## rhombohedral GaBP2 in R3m, No. 160
PBEsol results
a: 3.508 Å
lattice parameter c: 17.58 Å

## HfTiN2 in P4/mmm
PBEsol results
a: 3.094 Å
lattice parameter c: 4.365 Å

## LaCuOSe in P4/nmm, Sr substituting for La, 25% Sr
r²SCAN results
a: 4.073 Å
lattice parameter c: 8.999 Å
⟨d_NN⟩ (dopant site, 4-fold coordination): 2.461 Å
atomic volume change ΔΩ/Ω_0: 3.036 %

## Hg2SeTe in R3m
r²SCAN results
a: 4.521 Å
lattice parameter c: 22.11 Å
theoretical density: 7.736 g/cc
average nearest-neighbour interatomic distance: 2.722 Å
shortest interatomic contact: 2.673 Å

## alpha-PbO2-type SnO2 in Pbcn, No. 60
PBE results
a: 4.794 Å
unit-cell edge length b: 5.830 Å
lattice parameter c: 5.312 Å
theoretical density: 6.742 g/cc
average nearest-neighbour interatomic distance: 2.066 Å
shortest interatomic contact: 2.066 Å
observed: a = 4.714, b = 5.727, c = 5.214 Å (powder, X-ray diffraction, on the paper's own axes); SnO2 (P42/mnm): density = 6.99 g/cm³

## Au3AsS3 in R3c, Sb substituting for As, 1 in 4
PBEsol results
a: 10.54 Å
lattice parameter c: 9.067 Å
⟨d_NN⟩ (dopant site, 3-fold coordination): 2.555 Å
atomic volume change ΔΩ/Ω_0: 0.863 %

## TiTaNbC3 in Imm2
PBEsol results
a: 3.113 Å
unit-cell edge length b: 4.398 Å
lattice parameter c: 9.332 Å
theoretical density: 9.298 g/cc
average nearest-neighbour interatomic distance: 2.184 Å
shortest interatomic contact: 2.177 Å

## HfZrTiSe6, In dopant on a Ti site (In_Ti) in a sheet, 1 out of 4
PBEsol results
a: 6.341 Å
out-of-plane distance between the outermost atoms: 3.283 Å
⟨d_NN⟩ (dopant site, 6-fold coordination): 2.753 Å
areal strain based on area per atom: 1.101 %

## InSe, Sn dopant on an In site (Sn_In) in a sheet, 1 out of 24
r²SCAN results
a: 4.050 Å
out-of-plane distance between the outermost atoms: 5.404 Å
⟨d_NN⟩ (dopant site, 4-fold coordination): 2.776 Å
areal strain based on area per atom: 0.704 %

## rorisite (CaFCl), Sr dopant on a Ca site (Sr_Ca), 1 out of 8
r²SCAN results
a: 3.909 Å
lattice parameter c: 6.880 Å
⟨d_NN⟩ (dopant site, 4-fold coordination): 2.482 Å
atomic volume change ΔΩ/Ω_0: 2.117 %

## hexagonal K2Be2AsP in P-6m2, No. 187
PBEsol results
a: 3.792 Å
lattice parameter c: 10.22 Å

## tetragonal Fe2CoMn in P4/mmm, No. 123
PBEsol results
a: 2.769 Å
lattice parameter c: 5.645 Å
theoretical density: 8.650 g/cc
average nearest-neighbour interatomic distance: 2.412 Å
shortest interatomic contact: 2.410 Å

## cubic IrSi in P2_13, No. 198, Ni dopant on an Ir site (Ni_Ir), 1 out of 16
r²SCAN results
a: 4.727 Å
⟨d_NN⟩ (dopant site, 13-fold coordination): 2.697 Å
atomic volume change ΔΩ/Ω_0: -0.832 %

## tetragonal NiCuAl in I4mm, No. 107
PBEsol results
a: 2.909 Å
lattice parameter c: 8.275 Å
theoretical density: 7.076 g/cc
average nearest-neighbour interatomic distance: 2.452 Å
shortest interatomic contact: 2.432 Å

## tetragonal MoGeSi in I4mm, No. 107
PBE results
a: 3.277 Å
lattice parameter c: 8.084 Å

## rock-salt ScN in Fm-3m, No. 225, Ba dopant on a Sc site (Ba_Sc), 1 out of 16
PBE results
a: 4.601 Å
⟨d_NN⟩ (dopant site, 6-fold coordination): 2.504 Å
atomic volume change ΔΩ/Ω_0: 5.660 %

## trigonal Ge3Si5 in P3m1, No. 156, Al dopant on a Ge site (Al_Ge) (site 3 of 3), 1 out of 12
PBEsol results
a: 3.882 Å
lattice parameter c: 12.87 Å
⟨d_NN⟩ (dopant site, 4-fold coordination): 2.425 Å
atomic volume change ΔΩ/Ω_0: 0.335 %

## monoclinic Ge2HfN4 in Cc, No. 9
PBEsol results
a: 6.431 Å
unit-cell edge length b: 9.906 Å
lattice parameter c: 5.849 Å

## AuCuSn2 in R3, Zn substituting for Au (site 1 of 3), 1 in 6
PBEsol results
a: 7.373 Å
lattice parameter c: 15.55 Å
⟨d_NN⟩ (dopant site, 8-fold coordination): 2.737 Å
atomic volume change ΔΩ/Ω_0: -0.575 %

## rutile TiO2 in P4_2/mnm, No. 136
r²SCAN results
a: 4.602 Å
lattice parameter c: 2.961 Å
theoretical density: 4.230 g/cc
average nearest-neighbour interatomic distance: 1.952 Å
shortest interatomic contact: 1.952 Å
observed: a = 4.58 Å (rutile), density = 4.2 g/cm³ (rutile, specific gravity)

## tetragonal BeZnSe2 in I-42d, No. 122
PBE results
a: 5.480 Å
lattice parameter c: 10.78 Å

## trigonal Mg3H4O5 in P-3m1, No. 164, Sb dopant on a Mg site (Sb_Mg) (site 1 of 2), 1 out of 12
r²SCAN+D3(BJ) results
a: 3.134 Å
lattice parameter c: 12.03 Å
atomic volume change ΔΩ/Ω_0: 6.572 %

## cubic MgCdIn4O8 in F-43m, No. 216, F dopant on an O site (F_O) (next to 3 In and 1 Mg), with 12.5% fluorine
PBEsol results
a: 9.206 Å
⟨d_NN⟩ (dopant site, 4-fold coordination): 2.377 Å
atomic volume change ΔΩ/Ω_0: 3.909 %

## trigonal CdHgSSe in P3m1, No. 156
PBEsol results
a: 4.236 Å
lattice parameter c: 6.911 Å

## monoclinic SnGa4Se7 in Pc, No. 7
PBEsol results
a: 7.565 Å
unit-cell edge length b: 6.665 Å
lattice parameter c: 13.02 Å
observed: a = 7.577, b = 6.666, c = 13.023 Å (293 K, X-ray diffraction, on the paper's own axes)

## Ga4AsPSb2 in Pm, Si substituting for P, 1 in 4
r²SCAN results
a: 6.831 Å
unit-cell edge length b: 4.088 Å
lattice parameter c: 7.166 Å
⟨d_NN⟩ (dopant site, 4-fold coordination): 2.403 Å
atomic volume change ΔΩ/Ω_0: 0.256 %

## YSc2N3 in P-3m1
PBE results
a: 3.289 Å
lattice parameter c: 16.10 Å

## Ge2PBr, Te substituting for Br in a sheet, 1 in 8
PBEsol results
a: 3.725 Å
unit-cell edge length b: 4.441 Å
out-of-plane distance between the outermost atoms: 8.539 Å
⟨d_NN⟩ (dopant site, 2-fold coordination): 2.665 Å
areal strain based on area per atom: 0.266 %

## monoclinic Bi3SbSeTe5 in Cm, No. 8
LDA results
a: 19.74 Å
unit-cell edge length b: 4.277 Å
lattice parameter c: 7.416 Å
theoretical density: 7.835 g/cc
average nearest-neighbour interatomic distance: 2.986 Å
conventional unit cell angle β: 97.19 °

## monoclinic Mg2YB6 in P2/m, No. 10, Lu dopant on an Y site (Lu_Y), 1 out of 4
PBEsol results
a: 3.145 Å
unit-cell edge length b: 3.635 Å
lattice parameter c: 8.227 Å
⟨d_NN⟩ (dopant site, 12-fold coordination): 2.566 Å
atomic volume change ΔΩ/Ω_0: -0.783 %

## zinc-blende GaSb in F-43m, Si substituting for Ga, 12.5% Si
PBE results
a: 6.232 Å
⟨d_NN⟩ (dopant site, 4-fold coordination): 2.695 Å
atomic volume change ΔΩ/Ω_0: 0.822 %

## rhombohedral HfTa4C5 in R-3m, No. 166, Zr dopant on a Hf site (Zr_Hf), 1 out of 4
r²SCAN results
a: 3.182 Å
lattice parameter c: 38.91 Å
⟨d_NN⟩ (dopant site, 6-fold coordination): 2.308 Å
atomic volume change ΔΩ/Ω_0: 0.215 %